First-principles data

Compound & Symmetry & System & Method & Remark & Result & measured \\
\hline
BaLa2HfO6(001) slab & P21/c & 13.1 Å slab & WC & - & VBM depth below vacuum 3.71 eV & - \\
Bi2SeS2 & Pnma & - & PBE & - & ΔEf -0.35 eV atom⁻¹ & - \\
Nb2Cr2CN(010) slab & P21/m & 4.6 Å slab & PBEsol & doubtful & work function Φ 4.06 eV & - \\
ordered Sn0.5Si1.5GeC & R3m & P-for-C substitution (PC) (next to 4 Si), 25% P substitution & r2SCAN & - & density of states within about 0.4 eV of the Fermi energy 0.165 states/eV per atom & - \\
TaNbTeSe7 & P1 & - & PBEsol & - & V/N 22.8 Å³ per atom & - \\
RuIr(11-20) slab & P-6m2 & 6.8 Å slab & PBE & - & work function Φ 4.70 eV & - \\
ordered InTe0.25Se0.5S0.25 & Cm & - & PBE+D3(BJ) & - & electron effective mass 0.08 mₑ & - \\
Cr2SeTe & P4mm & sheet, 2 layers & rev-vdW-DF2 & - & maximum atom-resolved spin moment 0.373 μB & - \\
BaSr2Nb3O9 & P-3m1 & - & LDA & doubtful: it includes the strain energy of another functional's geometry & energy relative to the composition-weighted average of SrNbO3 and BaNbO3 in their Pm-3m forms 1.756 meV per atom & - \\
AuSb2 & Pa-3 & Si substituting for Sb, 1 in 16 & PBEsol & - & a 6.626 Å; average nearest-neighbor distance at the 4-coordinate dopant site 2.584 Å; ΔV/V (per-atom volumes) -2.061 % & - \\
GeSi2N4 & P21/m & neutral vacancy on the N sublattice (VN) (site 2 of 4), supercell size: 28 atoms, reference: pure elements & PET-OMat-S (machine-learned potential) & - & formation energy E_f 3.15 eV & - \\
Au & Fm-3m & - & r2SCAN & - & V/N 17.6 Å³ per atom & volume = 16.96 Å³/atom (diffraction) \\
TiSi(010) slab & Cmmm & 10.2 Å slab & PET-MAD-S 1.6 (machine-learned potential) & - & surface energy σ 1.30 J m⁻² & - \\
ordered In0.75Ga0.25P0.125As0.875 & Pm & Si-for-Ga substitution (SiGa) (next to 3 As and 1 P), on 1 of 4 sublattice sites & LDA & doubtful: it includes the strain energy of another functional's geometry & ΔE_sub 1.03 eV & - \\
Bi2O2Se & I4/mmm & neutral vacancy on the O sublattice (VO), supercell size: 25 atoms, reference: pure elements & SevenNet-l3i5 (machine-learned potential) & - & formation energy E_f 3.64 eV & - \\
Ga2NAs & P3m1 & (11-20) surface, 5.4 Å film & MACE-MPA-0 (machine-learned potential) & - & surface energy σ 0.39 J m⁻² & - \\
Be4NiSi & F-43m & Al substituting for Be, 1 in 16 & PET-OMat-S (machine-learned potential) & - & ΔE_sub 1.55 eV & - \\
PbCdTe2 & R3m & sheet, number of layers: 2 & LDA & doubtful & VBM depth below vacuum 5.06 eV & - \\
In2AlSb3 & Cm & Ti-for-In substitution (TiIn) (site 4 of 4), 8.33% Ti substitution & PBEsol & - & a 14.94 Å; cell length b 4.504 Å; lattice parameter c 12.82 Å; average nearest-neighbor distance at the 4-coordinate dopant site 2.712 Å; ΔV/V (per-atom volumes) -0.691 % & - \\
TiTaNbC3 & P3m1 & neutral N interstitial defect (N_i), supercell size: 24 atoms, reference: pure elements & PBE & - & formation energy E_f 3.65 eV & - \\
rutile NiF2(001) slab & - & 4.6 Å slab & PBEsol & doubtful & calculated electronic band gap 0.00 eV & bulk NiF2 (P42/mnm): band gap = 9.0 eV \\
TiPtSiGe & Pmn21 & - & PET-OMAD-S (machine-learned potential) & without LO-TO splitting & ω_max(Γ) 375 cm^-1 & - \\
InAlGa2S6 & Cm & (010) surface, 7.4 Å film & PBEsol & - & calculated lowest direct band-gap energy E_dir 0.706 eV & - \\
CdNi3O4 & - & sheet & PET-OMat-S (machine-learned potential) & doubtful: the cell and its end members may not have kept one structure & mixing energy relative to isostructural NiO and CdO sheets 47.21 meV per atom & - \\